compound	space group	case	functional	remark	result	experiment
Cu2HgBr4	I-42m	-	LDA	-	G_Hill 7.71 GPa; E_VRH 21.01 GPa; stiffness matrix element C11 37.46 GPa; stiffness matrix element C12 29.38 GPa; stiffness matrix element C13 20.69 GPa; stiffness matrix element C33 25.46 GPa	-
HgSnSe2	R-3m	-	PBE	-	density 7.672 g/cm^3; mean nearest-neighbour distance 2.955 Å; lattice parameter a 4.197 Å; unit cell dimension c 20.31 Å; mean Hg-site bond distance (CN = 6) 2.955 Å	-
Cd2SO	P4/mmm	-	PBEsol	-	density of states within about 0.2 eV of the Fermi energy 0.016 states/eV per atom	-
TiMoIr3Co3	P-4m2	-	MACE-MPA-0 (machine-learned potential)	-	frequency of the lowest Γ-point optical mode (negative values denote imaginary frequencies) 107.7 cm⁻¹	-
3R-CuInO2	-	ε_biax = +0.5% in the (10-10) plane	PET-OMat-S (machine-learned potential)	-	V/N 14.3 Å^3/atom	unstrained CuInO2 (R-3m): volume = 13.60 Å³/atom (diffraction)
CoNi2Si6	Immm	-	PBEsol	-	largest Si–ligand distance in the first coordination shell 2.328 Å	-
ordered AgIn0.5Ga0.5O2	P-6m2	-	AM05	doubtful	mh* (harmonic average over directions) 1.439 m_e	-
Te2V2O9	Fdd2	-	PBEsol	-	largest Te–ligand distance in the first coordination shell 1.940 Å	-
ordered ZnSn0.5Ge0.5O3	R3	-	SevenNet-l3i5 (machine-learned potential)	-	G_Hill 79.12 GPa; E_VRH 206.8 GPa; stiffness matrix element C11 315.8 GPa; stiffness matrix element C12 146.1 GPa; stiffness matrix element C13 110.6 GPa; stiffness matrix element C33 258.2 GPa	-
Li8S3O	Pm-3m	-	RPBE	-	electron effective mass m* 0.47 m_e	-
ordered Si0.5Ge0.5	R-3m	-1.5% equibiaxial strain in (11-20), other strain components zero	GFN1-xTB (tight binding)	doubtful: the gap is so narrow that the bands may be crossed or inverted	calculated band gap 0.07 eV	Si0.5Ge0.5 (alloy, amorphous): optical gap = 1.43 eV (film, hydrogenated a-Si,Ge:H, about 50 at.% Ge, magnetron sputtered, Tauc plot)
B3Al3N4P2	Cm	-	PET-OMat-S (machine-learned potential)	-	formation energy -0.67 eV/atom	-
c-HfO2	-	-	PBEsol	doubtful: it includes the strain energy of another functional's geometry	formation energy -3.55 eV/atom	HfO2 (phase not stated): formation enthalpy = -271.1 kcal/mol (298 K)
IrPd2NiGe2	P-4m2	-	PBE	-	V/N 14.9 Å^3/atom	-
3R-MoS2	R3m	+1.5% shear deformation between [0001] and [11-20]	SevenNet-l3i5+D3(BJ) (machine-learned potential)	-	strain energy Es 0.163 meV/atom; shear stress 0.196 GPa	-
ordered Ge2.5Si0.5N4	R-3m	-	PBEsol	without LO-TO splitting	top zone-centre optical mode 849 cm⁻¹	-
beta-V2N	P-31m	-	PBE	-	density of states within about 0.2 eV of the Fermi energy 0.567 states/eV per atom	-
GeTe	F-43m	-	PBEsol	-	density 4.589 g/cm^3; mean nearest-neighbour distance 2.865 Å; lattice parameter a 6.618 Å; shortest interatomic distance involving Ge 2.865 Å	GeTe (R3m): density = 6.2 g/cm³
ordered Hf0.25Zr0.75O2	Pmmm	at a pressure of 6 GPa	PET-MAD-S 1.6 (machine-learned potential)	-	V/N 10.6 Å^3/atom	-
YScN2	P4/mmm	-	PET-OMat-S (machine-learned potential)	-	formation energy -1.80 eV/atom	-
GeSSe	-	two-dimensional (2D) nanosheet	HSE06	doubtful	E_vac − E_VBM 6.52 eV	-
ordered Mg0.5Zn0.5SiN2	P21	-3% uniaxial deformation along [001]	LDA	doubtful	mh* (harmonic average over directions) 1.310 m_e	-
CaB6	Pm-3m	-	CHGNet 0.3.0 (machine-learned potential)	-	V/N 10.1 Å^3/atom	volume = 10.17 Å³/atom (diffraction)
Mn11HgO16	C2	-	PBE+U	-	V/N 12.1 Å^3/atom	-
CaSeO4	P6222	-	PW91	-	mh* (harmonic average over directions) 3.572 m_e	-
Ga2AlAs2Sb	Imm2	-	PBE	-	calculated direct gap Eg,dir 0.231 eV	-
FePtNi6	Pmm2	-	SCAN	doubtful: it includes the strain energy of another functional's geometry	formation energy -0.10 eV/atom	-
Na2In2S3	C2/m	ε_biax = -0.8% in the (010) plane	PET-MAD-S 1.6 (machine-learned potential)	-	V/N 24.3 Å^3/atom	-
Sn6O	P-31c	-	PBE	-	density of states within about 0.4 eV of the Fermi energy 0.505 states/eV per atom	-
1T-TiSe2	P-3m1	-	MS2	-	density of states within about 0.2 eV of the Fermi energy 0.248 states/eV per atom; mean carrier speed at the Fermi energy 3.964 10⁵ m/s	-
Cs2BiAsO4	C2	-	PBE+U	-	electron effective mass m* 0.88 m_e	-
MnFeF4	Cmmm	-	PET-OMat-S (machine-learned potential)	-	bulk modulus B 86 GPa	-